HfO4Si (P2) by GGA-PBEsol (remark: doubtful) => enthalpy of formation -3.10 eV/atom; vs lab value: HfO4Si (I41/amd): formation enthalpy -2050 kJ/mol (powder, 298 K, drop solution calorimetry)
ZrRuSi2 (Pmc21) by GGA-PBE (remark: doubtful: it includes the strain energy of another functional's geometry) => enthalpy of formation -0.53 eV/atom
AsBa4Bi (Cmcm) by r²SCAN+D3(BJ) (remark: doubtful: it includes the strain energy of another functional's geometry) => enthalpy of formation -0.99 eV/atom
Hf2ZrSTe4Se (Cm) by rev-vdW-DF2 => enthalpy of formation -1.06 eV/atom
ScTaGa2As2 (F222) by SevenNet-0 (machine-learned potential) => enthalpy of formation -0.42 eV/atom
HfN3NbTi (Imm2) by GGA-PBE (remark: doubtful: it includes the strain energy of another functional's geometry) => enthalpy of formation -1.60 eV/atom
GeZr (Pnma) by AM05 (remark: doubtful: it includes the strain energy of another functional's geometry) => enthalpy of formation -0.90 eV/atom
CdNiTiTe4 (R3m) by rev-vdW-DF2 => enthalpy of formation -0.26 eV/atom
Mo5Ta3 (Im-3m) by AM05 (remark: doubtful: it includes the strain energy of another functional's geometry) => enthalpy of formation -0.15 eV/atom
Na3LiB4O8 (P1) by GGA-PBEsol => enthalpy of formation -2.31 eV/atom
Ga5InSeTe5 (Cm) by DFT-LDA (remark: doubtful: it includes the strain energy of another functional's geometry) => enthalpy of formation -0.33 eV/atom
TiVO4 (I-4m2) by GGA-PBEsol => enthalpy of formation -2.69 eV/atom
AuI3Rb (C2/m) by SevenNet-0+D3(BJ) (machine-learned potential) => enthalpy of formation -0.94 eV/atom
AsTa (I41md) by PET-OMAD-S (machine-learned potential) => enthalpy of formation -0.60 eV/atom
ordered Hf0.5Zr0.5N (Pmmn) by GGA-PBEsol => enthalpy of formation -1.93 eV/atom
CoCr (P4/mmm) by GGA-PBE (remark: doubtful: it includes the strain energy of another functional's geometry) => enthalpy of formation 0.08 eV/atom